Within GGA-PBEsol, a Mn$_3$Ga$_4$(0001) slab in R$\bar{3}$m, rhombohedral (t$_{film}$ = 19.5 Å) is found to have a mean distance to the nearest neighbour of 2.470 Å, a distance between the film's outermost nuclei of 17.93 Å and a shortest distance between two atoms of 2.423 Å.

Within HSE12s, a SrTiO$_3$(010) slab in P2$_1$/m, monoclinic (t$_{film}$ = 3.8 Å) is found to have an electron affinity of 1.18 eV. Experiment gives SrTiO3 (Pm-3m) an electron affinity of 3.9 eV.

Within MS-B86bl, the neutral yttrium vacancy ($\mathrm{V_{Y}}$) in Ca$_2$YAg in P4mm, tetragonal (32-atom supercell) is found to have a density of states within about 0.4 eV of the Fermi level of 0.993 states/eV per atom.

The neutral iron vacancy ($\mathrm{V_{Fe}}$) in TiFe$_4$Zn in F$\bar{4}$3m, cubic (pure-element reservoirs, 24-atom supercell) was studied in r2SCAN+rVV10 (remark: doubtful), where its formation energy equals 1.40 eV.

NiAl5 in P4/mmm was studied in GGA-PBEsol (remark: without LO-TO splitting), where its highest zone-center phonon equals 317 cm⁻¹.

Within GGA-PBEsol, Ta$_8$V$_8$Fe$_5$Co$_3$ in P422, tetragonal is found to have a density of states within about 0.4 eV of the Fermi level of 1.230 states/eV per atom and an energy of mixing from TaVCo and TaVFe in the P4/nbm structure of 0.448 meV/atom.

S substituting for N in Ta2CN in Cmc21 (1 in 8) was studied in rev-vdW-DF2 (remark: doubtful: it includes the strain energy of another functional's geometry), where its substitution energy equals 1.30 eV.

Within r²SCAN, the (101) surface of Zr2N2O in I4/mmm (3.8 Å film) is found to have an electron affinity of 1.96 eV.

Within MS-B86bl, a bismuth atom occupying a tin lattice site ($\mathrm{Bi_{Sn}}$) (site 1 of 2) in YRu$_4$Sn$_6$ in I$\bar{4}$2m, tetragonal (site fraction 1/18) is found to have a density of states within about 0.4 eV of the Fermi level of 0.526 states/eV per atom.

Within SevenNet-l3i5 (machine-learned potential), Rb4Au2O in C2/m is found to have a formation energy of -0.60 eV per atom.

Within r²SCAN, InAlN$_2$ in Pm, monoclinic is found to have a lattice constant a of 7.864 Å, a lattice constant b of 3.297 Å and a lattice constant c of 7.930 Å.

CaC$_6$ in P6$_3$/mmc, hexagonal was studied in r2SCAN+D4, where its density of states within about 0.4 eV of the Fermi level equals 0.196 states/eV per atom.

A (101) film of LaSc$_5$Zn$_4$ (thickness: approx. 10 Å, indexing: ordered cell) was studied in r²SCAN, where its density of states within about 0.2 eV of the Fermi level equals 1.081 states/eV per atom.

Within v2-sregTM, Fe$_6$Co$_4$PdNi in P4mm, tetragonal is found to have a density of states within about 0.4 eV of the Fermi level of 0.770 states/eV per atom, a spin polarisation near the Fermi level of -65.10 % and a largest spin moment on one atom of 2.910 μB.

ErPd2Si2 in I4/mmm was studied in GGA-PBEsol, where its magnetic moment equals 0.50 μB per atom. Measurements on it find a saturation moment per atom of 1.52 μB (single crystal, in a saturating field, along c, 1.8 K, vibrating-sample magnetometry at 120 kOe along the easy c axis).

a La$_3$Al$_2$Sn$_2$(100) slab in Immm, orthorhombic (t$_{film}$ = 4.4 Å) was studied in GGA-PBEsol, where its density of states within about 0.2 eV of the Fermi level equals 1.236 states/eV per atom.

Within r2SCAN+D3(BJ), a platinum atom occupying a copper lattice site ($\mathrm{Pt_{Cu}}$) in TiCu$_2$Ga in Fm$\bar{3}$m, cubic (site fraction 1/16) is found to have a substitution energy of -1.34 eV.

Within PET-OMat-S (machine-learned potential), a NbVSi(001) slab in Pnma, orthorhombic (t$_{film}$ = 7.9 Å) is found to have a surface energy of 2.66 J/m².

a BSi$_2$As(110) slab in I$\bar{4}$2d, tetragonal (t$_{film}$ = 3.6 Å) was studied in PBEsol+D3(BJ), where its ionization energy equals 4.68 eV.

a SrScAgSSe$_2$(110) slab in Cmcm, orthorhombic (t$_{film}$ = 3.8 Å) was studied in MS1, where its ionization energy equals 4.74 eV.

Within HSE, MgSc$_2$Ni in P4/mmm, tetragonal is found to have a theoretical band gap of 0.00 eV.

Within PBEsol+DMFT, a Rh$_2$Co$_3$(101) slab in I4/mmm, tetragonal (t$_{film}$ = 7.7 Å) is found to have a largest lasting moment of a d shell in the paramagnet of 1.340 μB, a largest instantaneous moment of a d shell of 1.819 μB and a mass enhancement of the quasiparticles of 2.477.

Within DFT-LDA, a silver atom occupying a zinc lattice site ($\mathrm{Ag_{Zn}}$) in ZnInPS in R3m, rhombohedral (site fraction 1/7) (remark: doubtful: it includes the strain energy of another functional's geometry) is found to have a substitution energy of 1.52 eV.

a chalcopyrite CuGaSe$_2$(110) slab (t$_{film}$ = 4.0 Å) was studied in r²SCAN, where its theoretical smallest direct gap equals 2.342 eV. Measurements on bulk CuGaSe2 (chalcopyrite, I-42d) find a band gap of 1.67 eV.